DFT results

Task: estimate the GGA-PBEsol result for trigonal MgSSeZn in No. 156 (at 6 GPa).
Answer: me* 0.19 m_e

Task: estimate the Stillinger-Weber (force field) result for tetragonal ordered HgS0.5Se0.5 in No. 115 (uniaxial strain ∥ [001]: -0.5%).
Answer: V/N 26.6 Å³/atom

Task: estimate the WC result for Li3In in Fm-3m (on the lattice of Li3Cd).
Answer: theoretical energy gap 0.00 eV

Task: estimate the PET-OMat-S (machine-learned potential) result for HfWTi2O8 in C222 (+3% biaxial strain in the (001) plane).
Answer: V/N 13.2 Å³/atom

Q: What does PET-MAD-S 1.6 (machine-learned potential) give for trigonal Cd2PbSSe2 in No. 164 (+3.6% (0001) biaxial strain, out-of-plane dimension fixed)?
A: The lowest zone-center optical phonon frequency (negative if imaginary) is -63.88 cm-1.

Q: What does MACE-MPA-0 (machine-learned potential) give for rhombohedral Hf2NiPtSn2 in No. 160 (biaxial ε∥ = +0.75%, (0001) plane)?
A: The total energy per atom referenced to zero strain is 1.701 meV/atom and the average in-plane stress (σxx + σyy)/2 (tensile > 0) is 1.775 GPa.

Q: What does GGA-PBEsol give for NaInTe2 in I4/mcm?
A: The V/N is 29.9 Å³/atom.
As measured, NaInTe2 (I4/mcm) has a volume of 31.53 Å³/atom (diffraction).

Task: estimate the RPBE result for NbWS4 in Cm.
Answer: DOS near EF (about ±0.2 eV) 0.447 states/eV per atom

Task: estimate the LDA result for orthorhombic MgPbSSe in No. 25.
Answer: formation energy from the elements -0.72 eV per atom

Q: What does GGA-PBEsol give for HfGeO4 in Pmn21 (-1.6% biaxial strain in the (001) plane)?
A: The total energy per atom referenced to zero strain is 3.369 meV/atom and the average in-plane stress (σxx + σyy)/2 (tensile > 0) is -1.832 GPa.

Task: estimate the GGA-PBE result for M'-LuO4Ta in No. 13 (+3% (001) biaxial strain, out-of-plane dimension fixed).
Answer: me* 2.42 m_e

Q: What does CHGNet 0.3.0 (machine-learned potential) give for ZnTeO4 in P2/c?
A: The V/N is 11.6 Å³/atom.

Q: What does PET-OMAD-S (machine-learned potential) give for InAlN2 in P3m1?
A: The bulk elastic modulus is 159 GPa.

Q: What does PET-OMat-S (machine-learned potential) give for rhombohedral As3CaLi3Mn in No. 148?
A: The modulus of rigidity (Hill average) is 20.85 GPa, the isotropic Young's modulus in the Voigt–Reuss–Hill (VRH) scheme is 53.59 GPa, the elastic stiffness c11 is 63.99 GPa, the elastic stiffness c12 is 30.03 GPa, the elastic stiffness c13 is 28.14 GPa and the elastic stiffness c33 is 73.49 GPa.

Q: What does PBEsol+D3(BJ) give for BaMgC2O6 in R-3m?
A: The formation energy from the elements is -2.30 eV per atom.
Experiment gives BaMgC2O6 (R-3m) a formation enthalpy of -2351 kJ/mol (powder, 298.15 K, temperature dependence of the solubility product).

Task: estimate the PBE+U result for monoclinic Ca2FeO4Rb2 in No. 12.
Answer: formation energy from the elements -2.16 eV per atom

Q: What does rev-vdW-DF2 give for tetragonal Br2Fe in No. 136 (remark: not the ground state)?
A: The DOS near EF (about ±0.2 eV) is 1.225 states/eV per atom, the spin polarization P close to the Fermi level is -99.62 % and the maximum site-projected spin moment is 3.459 μB.
In the lab, Br2Fe (P-3m1) shows an ordered moment of 4.2 μB (for Fe, 4.2 K).

Q: What does LDA give for Ta in Fm-3m?
A: The V/N is 17.7 Å³/atom.
Experiment gives Ta (P-421m) a volume of 18.44 Å³/atom (295 K, diffraction).

Task: estimate the GGA-PBEsol result for orthorhombic NbO6ScSr2 in No. 25.
Answer: formation energy from the elements -3.15 eV per atom

Q: What does GGA-PBEsol give for an atomically thin sheet of MoReS3Se (biaxial strain ε∥ = +1%) (remark: doubtful)?
A: The WF is 4.22 eV.

Task: estimate the optB88-vdW result for cubic CoFeGeMn in No. 216.
Answer: total magnetic moment per atom 1.00 μB/atom
As measured, it has a saturation moment per atom of 1.052 μB (5 K, SQUID magnetometry).

Task: estimate the EAM (force field) result for alpha-Ti (biaxial ε∥ = -1.6%, (0001) plane) (remark: without LO-TO splitting).
Answer: maximum zone-center phonon frequency (no LO-TO splitting) 289 cm-1

Task: estimate the r²SCAN result for Al4AsPS3 in P-6m2.
Answer: DOS near EF (about ±0.2 eV) 0.130 states/eV per atom

Q: What does GGA-PBE give for cubic Cu3MgO4 in No. 215 (at 12 GPa) (remark: doubtful)?
A: The total magnetic moment per atom is 0.30 μB/atom.

Q: What does GGA-PBEsol give for GeSi2O6 in C222 (+2% biaxial strain in the (100) plane)?
A: The average in-plane stress (σxx + σyy)/2 (tensile > 0) is 3.337 GPa.

Task: estimate the GGA-PBEsol result for rhombohedral FeLaO6Sb2 in No. 146 (at 2.5 GPa).
Answer: volumetric change -5.562 %

Q: What does PBE+D3 give for Sn2GeSi in Pm?
A: The DOS near EF (about ±0.4 eV) is 0.086 states/eV per atom.

Task: estimate the PET-OMat-S (machine-learned potential) result for tetragonal Co2Fe3Pd in No. 123 (remark: without LO-TO splitting).
Answer: maximum zone-center phonon frequency (no LO-TO splitting) 260 cm-1

Q: What does r²SCAN give for orthorhombic NbW in No. 65?
A: The V/N is 16.8 Å³/atom.

Q: What does WC give for rhombohedral CN3Ti2Zr2 in No. 166 (biaxial ε∥ = +1.5%, (0001) plane)?
A: The DOS near EF (about ±0.2 eV) is 0.351 states/eV per atom.

Task: estimate the r²SCAN result for SnGeSi2O8 in C2.
Answer: cell parameter a 7.114 Å, lattice parameter b 7.090 Å, c 7.185 Å, crystal density 3.442 g/cm3, average nearest-neighbor distance ⟨dNN⟩ 1.660 Å and β (conventional cell) 90.11 degrees

Task: estimate the GGA-PBE result for Cs2Ge2Cl3Br3 in P-4m2 (on the lattice of Cs2Sn2Cl3Br3).
Answer: average nearest-neighbor distance ⟨dNN⟩ 3.085 Å and average Ge-site bond length (6 nearest neighbors) 2.888 Å